Formula, Symmetry, Case, expt., Method, Remark, Result
LiFePb2O6, R3, -, -, DFT (PBEsol), -, polycrystalline transverse sound velocity 2.341 km/s; ΘD (elastic) 343.7 K
Ga3NPSb, P3m1, "[0001], [11-20] shear strain component = +0.75%", -, r2SCAN meta-GGA, -, calculated band gap 0.00 eV
HfSnS4, I-4, -, -, DFT (PBEsol), -, bulk modulus B 11 GPa
Hf2ZrVN4, Pmmm, lattice parameters set to Hf2ZrTiN4 values, -, TM, -, magnetization M 0.20 μB/atom
MgO, R3m, -, -, PET-OMAD-S (machine-learned potential), -, lowest ω_opt(Γ) (< 0 if imaginary) 136.9 cm⁻¹
SnGeO4, I41md, -, -, r2SCAN meta-GGA, without LO-TO splitting, highest optical phonon frequency at Γ 831 cm⁻¹
ScPd2Cu, P4/mmm, -, -, r2SCAN meta-GGA, -, basal-plane ρλ 45.70 10⁻¹⁶ Ω m²; product of resistivity and electron mean free path along the c direction 34.93 10⁻¹⁶ Ω m²
1T-TaTe2, P-3m1, -, TaTe2 (C2/m): volume = 26.32 Å³/atom (diffraction), vdW-DF-cx, -, volume per atom 26.1 Å³ per atom
CdZnSn2As4, I-4, under 6 GPa pressure, -, DFT (PBEsol), -, volume per atom 24.3 Å³ per atom
Zn4Se2STe, Pm, -, -, r2SCAN meta-GGA, -, direction-averaged hole mass mh (harmonic mean) 0.314 mₑ; frequency of the highest optical mode at Γ in the computed cell 288.5 cm⁻¹
Rh10SnPb, C2/m, -2% uniaxial strain along [100], -, DFT (PBEsol), -, calculated band gap 0.00 eV
Mo2TaW2N5, P3m1, -, -, DFT (PBEsol), -, E_form -0.57 eV/atom
CrTiWN3, P3m1, -, -, r2SCAN meta-GGA, -, lowest ω_opt(Γ) (< 0 if imaginary) 146.6 cm⁻¹
spinel CdAl2O4, Fd-3m, "[110], [001] shear strain component = +4.5%", -, DFT (PBEsol), -, calculated band gap 2.53 eV
Sr3LaFe4C4, I4mm, lattice parameters set to Ca3LaFe4C4 values, -, r2SCAN meta-GGA, without LO-TO splitting, highest optical phonon frequency at Γ 637 cm⁻¹
AgSn2Te3, Immm, [010] axis strained uniaxially by +1%, -, HSE03, -, calculated band gap 0.00 eV
IrNi5, Cmmm, -1.5% (010) biaxial strain, -, r2SCAN meta-GGA, -, volume per atom 11.1 Å³ per atom
InAl5P6, C222, -, -, DFT (PBEsol), -, bulk modulus B 83 GPa
Ti2TaMo3, Cmmm, [100] axis strained uniaxially by +2%, -, DFT (PBEsol), -, electronic DOS in a window of about ±0.2 eV centered on the Fermi energy 1.407 states/eV per atom; strain energy 1.508 meV/atom; stress along the uniaxial loading direction (positive for tension) 1.866 GPa
L12 VPt3, -, -, volume = 14.49 Å³/atom (diffraction), DFT (PBEsol), -, volume per atom 14.5 Å³ per atom
Sc6TeSe12, R-3, -, -, DFT (PBEsol), -, volume per atom 23.7 Å³ per atom
monteponite (CdO), -, -, "highest zone-centre phonon = 262 cm⁻¹ (rocksalt, infrared measurements)", PET-OMAD-S (machine-learned potential), without LO-TO splitting, highest optical phonon frequency at Γ 264 cm⁻¹
rutile IrO2, -, [001] axis strained uniaxially by +3%, unstrained IrO2 (P42/mnm): volume = 10.68 Å³/atom (diffraction), optB88-vdW, -, volume per atom 11.1 Å³ per atom
Ta2Si3Ge5, R3m, -, -, HSE06 hybrid DFT, -, calculated band gap 0.00 eV